Computed values

Pb2CoTeO6 (R-3) by TASK => net magnetic moment μ 0.30 Bohr magnetons per atom
BiTeU (No. 129), +2% biaxial strain in the (001) plane by HSE06 => net magnetic moment μ 0.94 Bohr magnetons per atom [measured: unstrained BiTeU (P4/nmm): saturation moment per atom 0.7333 μB (single crystal, along c, 2 K, VSM magnetisation against field)]
AgCr4MnSe8 (F-43m), -2.4% biaxial strain in the (001) plane by PBEsol => net magnetic moment μ 1.14 Bohr magnetons per atom
Mn₅Ti₄W (No. 123) by LDA => net magnetic moment μ 0.00 Bohr magnetons per atom
Co₂GePtSn (No. 38), at 6 GPa by PBEsol => net magnetic moment μ 0.00 Bohr magnetons per atom
CoFeMnPt (No. 44), -3.6% uniaxial strain along [100], other dimensions held by r2SCAN => net magnetic moment μ 0.00 Bohr magnetons per atom
Mn₂S₆Ti (No. 12), at 2 GPa by LDA => net magnetic moment μ 0.57 Bohr magnetons per atom
MnW₅ (No. 65), spins ferromagnetic by r2SCAN => net magnetic moment μ 0.34 Bohr magnetons per atom
Au₂U (No. 191) by BEEF-vdW (remark: not the ground state) => net magnetic moment μ 1.06 Bohr magnetons per atom
Sr2NiSeO6 (I4/m) by r²SCAN+rVV10 (remark: not the ground state) => net magnetic moment μ 0.20 Bohr magnetons per atom
CrFe₃Nb₂ (No. 194), +2.4% uniaxial strain along [0001], other dimensions held by PBEsol => net magnetic moment μ 0.32 Bohr magnetons per atom
DyNi₂Pb (No. 225) by HSE06 => net magnetic moment μ 1.44 Bohr magnetons per atom
Co2WAl2 (I4/mmm) by PBEsol => net magnetic moment μ 0.32 Bohr magnetons per atom
ferberite (FeO₄W) (No. 13), +0.75% biaxial strain in the (001) plane by PBEsol => net magnetic moment μ 0.67 Bohr magnetons per atom
Ag₂MgMoSe₄ (No. 82) by r²SCAN+D3(BJ) (remark: not the ground state) => net magnetic moment μ 0.25 Bohr magnetons per atom
CsCl-type CoSi (No. 221) by HSE06 => net magnetic moment μ 0.47 Bohr magnetons per atom
As₂Mn₆Ni (No. 189) by PBEsol (remark: doubtful) => net magnetic moment μ 0.22 Bohr magnetons per atom
CuLa₂O₁₂Sr₂W₂ (No. 166) by PBEsol => net magnetic moment μ 0.05 Bohr magnetons per atom
CoFeGaRu (No. 131) by HSE06 => net magnetic moment μ 1.24 Bohr magnetons per atom
Co₇Ta (No. 225) by PBEsol+SOC => net magnetic moment μ 1.09 Bohr magnetons per atom
Ba₂FeO₆Ta (No. 123) by GAM (remark: not the ground state) => net magnetic moment μ 0.47 Bohr magnetons per atom
C₆CrNbTa₄ (No. 10) by HISS => net magnetic moment μ 0.21 Bohr magnetons per atom
CoFe₂Sn (No. 216) by WC => net magnetic moment μ 1.31 Bohr magnetons per atom
BiCl₆Cr (No. 5), spins parallel by LDA => net magnetic moment μ 0.38 Bohr magnetons per atom